Calculated properties

We ran DFT (r2SCAN) on ReB₄ (rhenium tetraboride) (P6₃/mmc, no. 194) and found that its energy of cohesion is 6.66 eV atom⁻¹.
Experimentally, Cs2Cd3Te4 (Ibam) has a band gap of 2.45 eV (direct). We ran G0W0@HSE06 on Cs2Cd3Te4 (Ibam) (on the r2SCAN+rVV10 structure) and found that its theoretical smallest direct gap is 3.08 eV.
In experiments on AlO(OH) (Pnma), the shear modulus is 117.2 GPa (by Brillouin spectroscopy, on a single crystal). We ran rVV10 on α-aluminium oxide hydroxide and found that its shear modulus of a randomly oriented polycrystal is 109 GPa, its polycrystalline elastic modulus E is 262 GPa, its orientation-averaged Poisson's ratio is 0.203, its single-crystal elastic constant C11 is 307 GPa, its single-crystal elastic constant C12 is 91.6 GPa and its single-crystal elastic constant C13 is 73.8 GPa.
We ran vdW-DF2 on ZnIn₂Te₄ (zinc indium telluride) (I-4, no. 82) and found that its formation energy from the elements is -0.4 eV atom⁻¹.
Experimentally, CdGeAs2 (I-42d) has a = 5.946, c = 11.213 Å. When chalcopyrite CdGeAs2 (I-42d) is calculated with SCAN, the cell length a is 5.966 Å and the length of lattice vector c is 11.304 Å.
Measurements on FeSi2 (Cmce) find a volume of 12.54 Å³/atom (diffraction). We ran r2SCAN+rVV10 on beta-iron disilicide and found that its V/N is 12 Å³/atom.
When YB₆ (yttrium hexaboride) (Pm-3m, no. 221) is calculated with vdW-DF-cx, the single-crystal elastic constant C33 is 459 GPa, the single-crystal elastic constant C44 is 29.4 GPa and the single-crystal elastic constant C66 is 29.4 GPa.
When monoclinic tungsten(IV) oxide is calculated with rVV10, the W spin moment is 0.00 Bohr magnetons.
Experiment gives CaTe (Fm-3m) a bulk modulus of 41.8 GPa (rocksalt). We ran RPA on rocksalt calcium monotelluride (structure relaxed with r2SCAN+rVV10) and found that its B0 is 41 GPa.
Experimentally, Cs2ZnGe3S8 (phase not stated) has a band gap of 3.32 eV. When Cs₂ZnGe₃S₈ (P2₁/c, no. 14) (structure relaxed with r2SCAN+rVV10) is calculated with PBE0 (remark: it relaxed far from the starting structure), the theoretical bandgap is 3.9 eV.
Experiment gives PtSb2 (Pa-3) a volume of 22.28 Å³/atom (diffraction). We ran B3LYP on geversite (platinum diantimonide) and found that its V/N is 24 Å³/atom.
When Fe₂(SeO₃)₃ (iron(III) selenite) (P6₃/m, no. 176) is calculated with hybrid DFT (HSE06), the Fe spin moment is 3.99 Bohr magnetons.
When LiI (Fm-3m) is measured, the refractive index is 1.955 (at 589.3 nm). We ran revPBE+D3 on rocksalt lithium iodide (remark: of the electrons alone, at long wavelengths) and found that its n is 2.09 and its refractive index anisotropy (Δn) is 0.000.
We ran AM05 on red bronze KMo3O9 (C2/m) and found that its theoretical smallest direct gap is 0.76 eV.
We ran MS2 on K₂CuGa₃Se₆ (C2/c, no. 15) and found that its formation energy from the elements is -0.8 eV atom⁻¹.
Experiment gives PbTe (Fm-3m) a shear modulus of 21.1 GPa (300 K, from measured sound speeds, ultrasonic pulse-echo), a Young's modulus of 56 GPa (cubic, polycrystal, 293 K, isotropic average from single-crystal data), a Poisson's ratio of 0.28 (rock salt, ultrasonic sound velocity), a C11 of 108 GPa (303.2 K, measured by Houston et al.) and a C12 of 7 GPa (single crystal, 300 K). When rock-salt PbTe (Fm-3m) is calculated with vdW-DF2, the shear modulus of a randomly oriented polycrystal is 20.2 GPa, the polycrystalline elastic modulus E is 50.2 GPa, the orientation-averaged Poisson's ratio is 0.243, the single-crystal elastic constant C11 is 84.0 GPa, the single-crystal elastic constant C12 is 6.9 GPa and the single-crystal elastic constant C13 is 6.9 GPa.
As measured, InF3 (R-3c) has a = 5.419, c = 14.43 Å (VF3 type). When InF₃ (indium trifluoride) (R-3c, no. 167) is calculated with optB88-vdW, the cell length a is 5.206 Å and the length of lattice vector c is 14.797 Å.
When CsLiSO4 (Pnma) is calculated with RPBE, the formation energy from the elements is -1.8 eV atom⁻¹.
Measurements on Ca5(PO4)3F (P63/m) find a C33 of 180.5 GPa (fluorapatite, sonic velocity), a C44 of 43.7 GPa (fluoroapatite, single crystal, fitted to leaky surface wave velocities, line-focus acoustic microscopy) and a C66 of 49.5 GPa (fluorapatite, sonic velocity). When Ca5(PO4)3F (P63/m) is calculated with vdW-DF-cx, the single-crystal elastic constant C33 is 186 GPa, the single-crystal elastic constant C44 is 31.7 GPa and the single-crystal elastic constant C66 is 49.4 GPa.
In the lab, ZnCr2Se4 (Fd-3m) shows a saturation moment per atom of 0.8571 μB (spinel, 2 K, magnetisation). When spinel ZnCr₂Se₄ is calculated with DFT (PBEsol) (remark: in its own antiferromagnetic order), the magnetic moment is 0.0 μ_B/atom.
We ran SCAN on Dy₄GaSbS₉ (Aea2, no. 41) and found that its formation energy from the elements is -1.8 eV atom⁻¹.
In the lab, HoAu3 (Pmmn) shows a = 4.966, b = 6.06, c = 5.086 Å (diffraction, on the paper's own axes). We ran B3LYP on HoAu₃ (Pmmn, no. 59) and found that its cell length a is 5.109 Å, its lattice constant b is 6.357 Å and its length of lattice vector c is 5.133 Å.
Experimentally, SnS2 (P-3m1) has a band gap of 2.34 eV (indirect absorption edge at 5-300 K). We ran rVV10 on berndtite (stannic sulfide) (P-3m1, no. 164) and found that its theoretical bandgap is 1.0 eV.
Experimentally, SiP (Cmc21) has a band gap of 1.71 eV. We ran r2SCAN+rVV10 with independent particles and HSE06's gap, where absorption reaches 1 per μm on orthorhombic silicon monophosphide (structure relaxed with r2SCAN+rVV10) (remark: by direct transitions alone, 0.72 eV above the indirect gap) and found that its theoretical optical bandgap is 2.59 eV.